Calculated properties

| compound | symmetry | system | experiment | functional | calculated bandgap [eV] |
|---|---|---|---|---|---|
| GaAl<sub>2</sub>N<sub>3</sub> | Immm | -1.5% (010) biaxial strain | GaAl2N3 (alloy, P63mc): band gap 4.87 eV (film, optical transmittance and reflectance) | GW (G0W0 from r²SCAN) | 4.4 |